DFT results

zinc-blende GaAs (space group F-43m) by AFQMC → V/N 22.6 A^3/atom [experiment: volume = 22.59 Å³/atom (diffraction)]
PtIn4 (space group Pm-3m) by rev-vdW-DF2 → E_form -0.07 eV/atom
LuInAl2O6 (space group P-3m1) by mBEEF → theoretical minimum direct band gap 3.686 eV
BaRh2GeP (space group I4mm) by r²SCAN+rVV10 → E_form -0.99 eV/atom
Hf3STe3Se2 (space group P1, triclinic) by HSE06+D3(BJ) (remark: doubtful) → theoretical E_gap 0.55 eV
WRu2Zn (space group Fm-3m, cubic), pressure: 5 GPa by r²SCAN → lattice parameter along the a axis 6.043 Å, ρ 13.59 g/cc, average nearest-neighbour interatomic distance 2.617 Å, shortest W–neighbor distance in the first coordination shell 2.617 Å, distance from W to its farthest first-shell neighbor 2.617 Å, relative volume variation -1.702 %
Hg5Se2Te3 (space group R3m, rhombohedral) by PBEsol → V/N 32.3 A^3/atom
VSe2 (vanadium diselenide) (space group P42/mnm, tetragonal) by r²SCAN (remark: doubtful: it relaxed to a cell whose proportions differ from the given one's by over 8%; without LO-TO splitting) → maximum zone-center phonon frequency (no LO-TO splitting) 248 cm⁻¹
Ti5In (space group P-62m, hexagonal), (0001)-plane biaxial strain: +1%, cell clamped out of plane by PBEsol (remark: without LO-TO splitting) → maximum zone-center phonon frequency (no LO-TO splitting) 244 cm⁻¹
Sr3CoO6 (space group C2/m, monoclinic), in the Ba3CoO6 lattice by PBEsol → net spin moment 0.30 μB/atom
Sr2ScNbO6 (space group C2/m, monoclinic) by r²SCAN → lowest optical phonon frequency at Γ (imaginary shown as negative) 62.90 cm⁻¹, direction-averaged optical dielectric constant 4.510, zero-frequency electronic refractive index (directional average) 2.124
V2NSb (space group P63/mmc, hexagonal), in the V2NAs lattice by optB88-vdW → near-Fermi-level density of states (DOS, window half-width ≈ 0.2 eV) 1.109 states/eV per atom
FrCs2K3Br6 (space group C2/m) by r²SCAN+rVV10 → E_form -2.13 eV/atom
Li2ScTlS2Se2 (space group P1, triclinic) by HSE06 → highest Γ-point phonon frequency of the simulation cell 349.6 cm⁻¹, enthalpy of mixing ΔH_mix from the Cc end members LiTlSSe and LiScSSe 6.943 meV/atom
SrPb2Se3 (space group P-3m1) by PBE0-1/3 → theoretical E_gap 2.42 eV
NiAgTe (space group P4/nmm, tetragonal) by HSE06 → bulk modulus B_0 85 GPa